Calculated properties

[r2SCAN+SOC] MoRh [P21/m]: heat of formation = -0.19 eV/atom
[PBEsol+SOC] trigonal Mo2MnS2Se4 [P3m1] (remark: not the ground state): electronic density of states near the Fermi level (within about 0.2 eV) = 0.324 states/eV per atom, maximum spin magnetic moment on a single atom = 2.391 μ_B, largest orbital moment magnitude on any atom = 0.044 μ_B
[HSE06] tetragonal AgCu2SbSe4 [I-42m], lattice parameters set to AgCu2PSe4 values: calculated minimum direct energy gap = 0.427 eV
[r2SCAN] hexagonal RbCdCl3 [P63/mmc], -0.75% (10-10) biaxial strain (remark: without LO-TO splitting): ω_max(Γ) = 263 cm⁻¹
[HISS] orthorhombic ZrMoN2 [Amm2]: calculated band gap = 0.00 eV
[MACE-MPA-0 (machine-learned potential)] monoclinic AuGeTaO5 [C2/c]: lowest zone-centre optic mode frequency (negative when imaginary) = -108.8 cm⁻¹
[HISS] cubic Zr2MoAu [Fm-3m], +3% (001) biaxial strain: lowest zone-centre optic mode frequency (negative when imaginary) = 118.8 cm⁻¹
[LDA] tetragonal Zr2RuZn [P4/mmm] (remark: doubtful): average Fermi velocity = 3.491 10⁵ m/s
[r2SCAN] CoSn [P21/m], on the lattice of AuSn: calculated band gap = 0.00 eV [expt.: unstrained CoSn (P6/mmm): band gap 0 eV (metallic, no gap)]
[r2SCAN] orthorhombic Cu2SnGeO6 [Pmm2] (remark: not the ground state): maximum spin magnetic moment on a single atom = 0.703 μ_B
[AFQMC] tetragonal NaGaGeO4 [I-4]: cohesion energy = 4.742 eV/atom
[r2SCAN] AlRhPdZn [F-43m]: calculated band gap = 0.00 eV
[rVV10] trigonal Sn3NbS2Se3 [P3m1]: electronic density of states near the Fermi level (within about 0.2 eV) = 0.403 states/eV per atom, Hill shear modulus = 13.17 GPa, Young's modulus (Voigt–Reuss–Hill average) = 34.99 GPa, elastic stiffness constant C11 = 80.08 GPa, elastic stiffness constant C12 = 38.97 GPa, elastic stiffness constant C13 = 16.06 GPa
[PBEsol] rhombohedral MnMo4 [R-3m] (remark: not the ground state): magnetic moment = 0.18 μB per atom
[r2SCAN+SOC] hexagonal Sr2Ge3Al [P-6m2]: volume = 25.5 Å^3/atom
[PBEsol] TaAu5 [C2/m], -1.5% biaxial strain in the (001) plane: electronic density of states near the Fermi level (within about 0.2 eV) = 0.446 states/eV per atom, mean in-plane stress σ∥ (positive = tensile) = -2.833 GPa
[LAK] rhombohedral HfNb2C2 [R-3m] (remark: doubtful: it includes the strain energy of another functional's geometry): heat of formation = -0.80 eV/atom
[PET-OMAD-S (machine-learned potential)] 4H-SiC, initially P63mc (remark: without LO-TO splitting): ω_max(Γ) = 899 cm⁻¹ [expt.: SiC (3-layer polytype, F-43m): highest zone-centre phonon 795 cm⁻¹ (Raman)]
[HSE06] monoclinic CaV2O6 [C2/m], ε_[001] = +0.5%, uniaxial: calculated minimum direct energy gap = 4.532 eV
[r2SCAN] galena (PbS): bulk modulus = 58 GPa [expt.: bulk modulus 62.8 GPa (rocksalt (B1))]
[LDA (VWN)+SOC] hexagonal LiCaAs [P-6m2] (remark: doubtful: the gap is so narrow that the bands may be inverted): electron effective mass m* = 0.59 m₀
[r2SCAN] MnPd2PtO6 [Cmmm]: volume = 11.2 Å^3/atom
[r2SCAN] cubic La6Al2NO [Fm-3m]: volume = 26.0 Å^3/atom
[r2SCAN] tetragonal TaMo5Pt2 [P-4m2]: electronic density of states near the Fermi level (within about 0.2 eV) = 1.023 states/eV per atom